Simulation summary

| compound | space group | system | method | calculated largest energy gap near the Fermi level [eV] | calculated energy gap between occupied and unoccupied states [eV] | measured |
|---|---|---|---|---|---|---|
| Ag2S | Cmcm | under -2.4% of biaxial strain in the (001) plane | HSE06@PBE | 2.292 | 2.292 | unstrained Ag2S (P21/c): band gap 1.0 eV (diffuse reflectance spectroscopy) |
| ordered MoS1.5Se0.5 | Pm, no. 6 | neutral S monovacancy (site 1 of 3), 36-atom supercell | r²SCAN+D3(BJ)-ATM | 0.592 | 0.592 | MoS1.5Se0.5 (alloy, P63/mmc): optical gap 1.79 eV (1 layer, photoluminescence) |
| HfSnZr2O6S2 | Fmm2, no. 42 | Ti-for-Zr substitution, site fraction 1/4 | HSE06 hybrid DFT | 3.160 | 3.160 | - |
| InAl2P2As | P3m1, no. 156 | - | DFT-LDA | 1.294 | 1.294 | - |